| crystal | space group | system | experiment | method | result |
|---|---|---|---|---|---|
| vacancy-ordered double perovskite Cs2HfBr6 | Fm-3m | on the lattice of Cs2HfCl6 | - | DFT (PBEsol) | calculated band gap 3.00 eV |
| As1 Ga1 In3 P3 | Cm | -1.2% biaxial strain in the (001) plane | - | GW (G0W0@r2SCAN) | calculated band gap 1.16 eV |
| Al1 Ga1 S2 Se1 | Cm | - | - | HISS | volume 22.9 Å³/atom |
| Br1 S2 Sb2 Sc1 Se2 | C2/m | -1% uniaxial strain along [010] | - | SevenNet-0+D3(BJ) (machine-learned potential) | energy relative to the unstrained cell 0.434 meV/atom; uniaxial stress, positive in tension -0.582 GPa |
| Nb1 O5 V1 | Ama2 | +3.6% biaxial strain in the (001) plane | - | MACE-MPA-0 (machine-learned potential) | energy relative to the unstrained cell 7.677 meV/atom; mean in-plane stress, positive in tension 1.747 GPa |
| Bi1 Mn1 Ru2 | Fm-3m | - | - | SevenNet-0 (machine-learned potential) | lowest optical phonon at the zone centre (negative if imaginary) 104.5 cm⁻¹ |
| Cd2 S1 Se3 Zn2 | P3m1 | - | - | r2SCAN meta-GGA | volume 24.9 Å³/atom |
| Ag1 Br6 Ge1 Tl1 | P312 | - | - | TASK | mean electron mass 1.24 m_e |
| As1 V3 | Pm-3n | on the lattice of V3P | - | HISS | lowest optical phonon at the zone centre (negative if imaginary) 119.6 cm⁻¹ |
| NiCoS2 | P-4m2 | +1.5% uniaxial strain along [100] | - | mBEEF | density of states within about 0.4 eV of the Fermi level 0.685 states/eV per atom; spin polarisation near the Fermi level 7.57 %; largest spin moment on one atom 1.962 μB |
| Al1 Ga2 In3 Sb6 | P-4m2 | - | - | r2SCAN meta-GGA | energy of formation -0.22 eV/atom |
| Cu1 K1 Se1 | P6_3/mmc | - | volume 24.06 Å³/atom (diffraction) | r2SCAN meta-GGA | volume 24.1 Å³/atom |